With PET-OMAD-S (machine-learned potential), we obtain for ordered Sc0.5In0.5N (R-3m, no. 166) a volume of 11.8 Å^3/atom. With MACE-MPA-0 (machine-learned potential), we obtain for Cu7InO4 (C2/m, no. 12) ((100) in-plane biaxial strain of -2%) a volume of 14.3 Å^3/atom. With PET-OMAD-S (machine-learned potential), we obtain for ordered In0.2Ga0.4Al0.4As (Cm, no. 8) ((001) in-plane biaxial strain of +2%) a volume of 24.4 Å^3/atom. With DFT-PBEsol, we obtain for ordered Ga0.125Al0.875P (R3m, no. 160) a volume of 20.4 Å^3/atom. Calculations on AlZr6SiC4 (P-6m2, no. 187) with PET-OMat-S (machine-learned potential) yield a volume of 15.6 Å^3/atom. Calculations on VBaO2S (Pmm2, no. 25) (uniaxial strain ∥ [010]: +2.25%) with MACE-MPA-0 (machine-learned potential) (remark: doubtful: it relaxed to a cell whose proportions differ from the given one's by over 8%) yield a volume of 18.7 Å^3/atom. Calculations on Mn2SrF8 (I422, no. 97) with PBE+U yield a volume of 15.7 Å^3/atom. With PET-OMAD-S (machine-learned potential), we obtain for CsCl-type InPd (under an applied pressure of 9 GPa) a volume of 16.1 Å^3/atom. With PBE+D3(BJ), we obtain for PbGeP2 (P3m1, no. 156) a volume of 26.8 Å^3/atom. With DFT-r2SCAN, we obtain for Pt a volume of 15.3 Å^3/atom. Experimentally, it has a volume of 15.08 Å³/atom (diffraction). Calculations on Mo (Im-3m) (at 3 GPa) with DFT-r2SCAN yield a volume of 15.5 Å^3/atom. When Mo (Im-3m) at ambient pressure is measured, the volume is 15.58 Å³/atom (diffraction). With DFT-PBE, we obtain for SnGaCo2 (P4/mmm, no. 123) (under an applied pressure of 6 GPa) a volume of 13.4 Å^3/atom. With DFT-PBE, we obtain for B1 HfN a volume of 11.7 Å^3/atom. Experimentally, HfN (Fm-3m) has a volume of 11.53 Å³/atom (diffraction). Calculations on Ga3Al2As3Bi2 (R3m, no. 160) with DFT-PBEsol yield a volume of 26.3 Å^3/atom. With PET-MAD-S 1.6 (machine-learned potential), we obtain for β-TaNO (P2_1/c, no. 14) ((001) in-plane biaxial strain of -4.5%) a volume of 10.1 Å^3/atom. Measurements on unstrained TaNO (P21/c) find a volume of 10.76 Å³/atom (diffraction). With DFT-PBEsol, we obtain for ordered CsGeCl2.5Br0.5 (Cmmm, no. 65) a volume of 29.1 Å^3/atom. With PET-OMat-S (machine-learned potential), we obtain for EuTe (Fm-3m) (-2% uniaxial strain along [111]) a volume of 34.9 Å^3/atom. As measured, unstrained EuTe (Fm-3m) has a volume of 35.68 Å³/atom (diffraction). Calculations on TlCr2 (I4/mmm, no. 139) (uniaxial strain ∥ [001]: +1.5%) with DFT (LDA) yield a volume of 14.4 Å^3/atom. Calculations on ordered PbZr0.5Ti0.5O3 (P4/mmm, no. 123) (relaxed from P4/mmm) with SevenNet-l3i5 (machine-learned potential) yield a volume of 13.7 Å^3/atom. With DFT-PBE, we obtain for α-quartz GeO2 a volume of 14.3 Å^3/atom. Measurements on GeO2 (P3121) find a volume of 13.54 Å³/atom (298 K, diffraction). Calculations on CuPt-ordered InAlP2 (R3m) with GFN1-xTB (tight binding) yield a volume of 23.8 Å^3/atom. Calculations on Pt3TiS6Se2 (P3m1, no. 156) ((0001) in-plane biaxial strain of -2.4%) with GFN1-xTB (tight binding) yield a volume of 16.7 Å^3/atom. Calculations on ordered Si2.5Ge0.5C2 (R3m, no. 160) (under an applied pressure of 2.5 GPa) with PET-OMat-S (machine-learned potential) yield a volume of 12.4 Å^3/atom. Calculations on SnCdSb2 (R3m, no. 160) with DFT-PBEsol yield a volume of 34.4 Å^3/atom. With MACE-MPA-0 (machine-learned potential), we obtain for Ni2CoRuGe4 (Pm, no. 6) ((001) in-plane biaxial strain of +1.5%) a volume of 14.3 Å^3/atom. With DFT-PBE, we obtain for AlZnEuP2 (P2_1/m, no. 11) a volume of 19.9 Å^3/atom. With DFT-PBE, we obtain for Nb2TaHf3C6 (P-3m1, no. 164) ((11-20) in-plane biaxial strain of +2.4%) a volume of 12.3 Å^3/atom. With PBE+D3(BJ), we obtain for PtZrSe4 (P-3m1, no. 164) a volume of 22.2 Å^3/atom. With GFN1-xTB (tight binding), we obtain for Ni2CoSi6 (Immm, no. 71) a volume of 14.4 Å^3/atom. Calculations on ordered LiTa0.5Nb0.5O3 (C2, no. 5) (uniaxial strain ∥ [010]: +1.2%) with DFT-PBEsol yield a volume of 12.0 Å^3/atom. Calculations on LuYZrTa (Pmm2) with SevenNet-l3i5 (machine-learned potential) yield a volume of 24.8 Å^3/atom. Calculations on Fe3Mn3HfSiGe5 (P2, no. 3) ((100) in-plane biaxial strain of +1.6%) with MACE-MPA-0 (machine-learned potential) yield a volume of 14.1 Å^3/atom.